{"formula": "monoclinic PtPdAu2", "sg": "P2/m", "case": "-0.75% uniaxial strain along [100]", "xc": "PBEsol", "calculated E_gap [eV]": 0.00}
{"formula": "Li2Zn3Te4", "sg": "P-43m", "case": "-0.8% biaxial strain in the (111) plane", "xc": "PBEsol", "calculated E_gap [eV]": 1.38}
{"formula": "filled skutterudite LaFe4Sb12", "xc": "optB86b-vdW", "calculated E_gap [eV]": 0.00, "lab value": "band gap = 0 eV (a metal, no gap)"}
{"formula": "trigonal W3MoSe4Te4", "sg": "P3m1", "xc": "HSE06", "calculated E_gap [eV]": 0.57}
{"formula": "orthorhombic In8SeSTe6", "sg": "Cmm2", "xc": "HSE06", "calculated E_gap [eV]": 0.41}
{"formula": "TiPtS4", "sg": "P2/m", "xc": "LDA (VWN)", "remark": "doubtful: the gap is so narrow that the bands may be crossed or inverted", "calculated E_gap [eV]": 0.13}
{"formula": "rhombohedral NaLiSbNbS6", "sg": "R3", "case": "+3% uniaxial strain along [0001]", "xc": "HSE06@PBE", "calculated E_gap [eV]": 1.35}
{"formula": "Sr5SnO6", "case": "2D sheet", "xc": "HSE06@PBE", "calculated E_gap [eV]": 1.46}
{"formula": "ScAl5N6", "sg": "R3", "xc": "PBE", "calculated E_gap [eV]": 3.85}
{"formula": "monoclinic K2LaAlTe4", "sg": "C2/m", "xc": "PBEsol", "calculated E_gap [eV]": 0.34}
{"formula": "tetragonal Sn3Ge2", "sg": "P4/mbm", "xc": "LDA", "calculated E_gap [eV]": 0.00}
{"formula": "WMoTe4", "sg": "P-3m1", "xc": "LDA", "calculated E_gap [eV]": 0.71}
{"formula": "ZrS2", "case": "sheet, +1.5% uniaxial strain along a shortest lattice vector", "xc": "PBE0@PBE", "calculated E_gap [eV]": 2.89}
{"formula": "ferroelectric LiTaO3", "sg": "R3c", "case": "+1% biaxial strain in the (0001) plane, other dimensions held", "xc": "PBE", "calculated E_gap [eV]": 3.66, "lab value": "unstrained LiTaO3 (R3c): band gap = 4.8 eV"}
{"formula": "tetragonal WVN2", "sg": "P4/mmm", "case": "on the lattice of ZrVN2", "xc": "AM05", "calculated E_gap [eV]": 0.00}
{"formula": "cubic barium metatitanate", "sg": "Pm-3m", "case": "on the lattice of SrTiO3", "xc": "PBE+U", "calculated E_gap [eV]": 2.18, "lab value": "unstrained BaTiO3 (Pm-3m): band gap = 3.41 eV (thermal gap from high-temperature equilibrium conductivity (above 600 C), conductivity minimum vs PO2)"}
{"formula": "wurtzite MgTe", "sg": "P63mc", "xc": "GW (G0W0@PBE)", "calculated E_gap [eV]": 3.53, "lab value": "band gap = 3.49 eV (β, wurtzite, direct)"}
{"formula": "orthorhombic WMoSe4", "sg": "Pmma", "xc": "GW (G0W0@PBE)", "calculated E_gap [eV]": 1.23, "lab value": "Mo0.5W0.5Se2 (monolayer, P63/mmc): optical gap = 1.57 eV (monolayer, 300 K, photoluminescence)"}
{"formula": "hexagonal ZrSiC2", "sg": "P63mc", "xc": "PBE", "calculated E_gap [eV]": 0.67}
{"formula": "NaAg3Li4S4", "sg": "P-43m", "case": "+1% biaxial strain in the (001) plane", "xc": "LDA", "calculated E_gap [eV]": 1.06}
{"formula": "monoclinic KInP2S7", "sg": "C2", "case": "-1.5% biaxial strain in the (010) plane", "xc": "MS2", "calculated E_gap [eV]": 2.66}
{"formula": "trigonal In2GaSb3", "sg": "P3m1", "xc": "PBEsol+SOC", "calculated E_gap [eV]": 0.00}
{"formula": "cubic boron monophosphide", "sg": "F-43m", "case": "on the lattice of BAs", "xc": "PBE0", "calculated E_gap [eV]": 2.97, "lab value": "unstrained BP (F-43m): band gap = 2.0 eV (298 K)"}
{"formula": "PbSi4C5", "sg": "I-4m2", "xc": "r2SCAN", "calculated E_gap [eV]": 1.19}